Compound & Symmetry & Case & Theory & Remark & Result & expt. \\
\hline
tetragonal AgNaNiF4 & No. 107 & - & SevenNet-0 (machine-learned potential) & without LO-TO splitting & highest zone-center phonon 441 cm⁻¹ & - \\
rutile FeF2 & P42/mnm & +3.38% shear strain between [110] and [001] & GGA-PBEsol & - & largest spin moment on one atom 3.499 μB & unstrained FeF2 (P42/mnm): ordered moment 4 μB (for Fe, 23 K) \\
monoclinic GeSi2O6 & No. 5 & +1.5% uniaxial strain along [001] & GGA-PBE & - & electron effective mass 0.54 electron masses & - \\
YScSn & I4/mmm & - & GGA-PBE & - & lowest optical phonon at the zone centre (negative if imaginary) 74.79 cm⁻¹ & - \\
BiSbN2Cl2 & Cmmm & - & SCAN & doubtful & density of states within about 0.2 eV of the Fermi level 0.242 states/eV per atom & - \\
rhombohedral HfSnO4 & No. 166 & - & GGA-PBEsol & - & density 9.274 g/cm³; mean distance to the nearest neighbour 2.175 Å; lattice constant a 3.535 Å; lattice constant c 35.86 Å; mean distance from the Sn site to its 8 nearest neighbours 2.202 Å & - \\
tetragonal Li2VNbO6 & No. 83 & - & GGA-PBEsol & - & elastic constant C13 66.72 GPa; elastic constant C33 455.4 GPa; elastic constant C44 77.78 GPa; Poisson's ratio (Hill average) 0.226; longitudinal speed of sound in a polycrystal 8.601 km/s; transverse speed of sound in a polycrystal 5.118 km/s & - \\
Zr2Se3Te & Cm & - & r2SCAN+D3(BJ) & - & shortest distance from Zr to its first shell of neighbours 2.671 Å; longest distance from Zr to its first shell of neighbours 2.906 Å & - \\
InGaAl2P3As & Amm2 & Amm2 order with 50% unlike pairs & PET-MAD-S 1.6 (machine-learned potential) & - & energy relative to the Pmm2 order 12.56 meV/atom & - \\
MnPtSb & F-43m & - & SevenNet-l3i5 (machine-learned potential) & - & volume 20 Å³ per atom & volume 19.81 Å³/atom (diffraction) \\
NbWS2Se2 & - & ultrathin sheet, +1.5% biaxial strain in its plane & GFN1-xTB (tight binding) & doubtful: it relaxed to a cell whose proportions differ from the given one's by over 8% & density of states within about 0.2 eV of the Fermi level 0.473 states/eV per atom; energy relative to the unstrained cell 4.848 meV/atom; mean in-plane stress, positive in tension 1.393 N/m & - \\
antiperovskite Ni3ZnN & - & - & GGA-PBE & - & density 7.932 g/cm³; mean distance to the nearest neighbour 2.040 Å; lattice constant a 3.768 Å; mean distance from the Ni site to its 2 nearest neighbours 1.884 Å & a = 3.756 Å (cubic anti-perovskite) \\
3R-MoS2 & - & +1% biaxial strain in the (0001) plane, other dimensions held & DFT-LDA & - & calculated band gap 0.7 eV & - \\
rhombohedral PbZnSSe & No. 160 & - & GGA-PBEsol & - & lowest optical phonon at the zone centre (negative if imaginary) 60.84 cm⁻¹ & - \\
rhombohedral ordered GaAs0.4Sb0.6 & No. 160 & -2% biaxial strain in the (0001) plane & GGA-PBEsol & - & lattice constant a 4.119 Å; lattice constant c 51.88 Å; density 5.644 g/cm³; mean distance to the nearest neighbour 2.519 Å; shortest distance from Sb to its first shell of neighbours 2.575 Å; longest distance from Sb to its first shell of neighbours 2.651 Å & - \\
cuprite (Cu2O) & - & +2.4% biaxial strain in the (111) plane & GGA-PBE & doubtful & mean in-plane stress, positive in tension 1.370 GPa & - \\
Sn2HfSiO8 & P2 & - & r²SCAN & - & density 7.298 g/cm³; mean distance to the nearest neighbour 1.896 Å; lattice constant a 4.625 Å; lattice constant b 5.571 Å; lattice constant c 5.052 Å; β of the conventional cell 91.10 ° & - \\
51R-SiC & R3m & +1.5% uniaxial strain along [0001], other dimensions held & r2SCANh & - & calculated smallest direct gap 4.133 eV & unstrained SiC (cubic, F-43m): smallest direct gap 6.0 eV (300 K) \\
V4Pd2AlBi & Cm & - & revPBE & - & formation energy 0.0 eV per atom & - \\
simple cubic Sb & - & - & GGA-PBE & - & lattice constant a 3.116 Å; density 6.684 g/cm³; mean distance to the nearest neighbour 3.116 Å & a = 3.16 Å (diffraction); Sb (grey, R-3m): density 6.69 g/cm³ \\
tetragonal CoAgCu3 & No. 107 & +1.6% biaxial strain in the (001) plane, other dimensions held & GGA-PBEsol & - & mean distance to the nearest neighbour 2.535 Å; shortest distance from Ag to its first shell of neighbours 2.650 Å; longest distance from Ag to its first shell of neighbours 2.752 Å & - \\
monoclinic Li2ZnGeO4 & No. 12 & - & r²SCAN & doubtful: it includes the strain energy of another functional's geometry & formation energy -2.0 eV per atom & - \\
cubic CeMg & No. 221 & +2.4% uniaxial strain along [001] & PW91 & doubtful & density of states within about 0.2 eV of the Fermi level 3.491 states/eV per atom & - \\
Ce3Sn & Pm-3m & - & WC & - & density of states within about 0.2 eV of the Fermi level 3.188 states/eV per atom; mean Fermi velocity 1.394 10⁵ m/s; spin polarisation near the Fermi level 39.36 %; largest spin moment on one atom 0.718 μB & - \\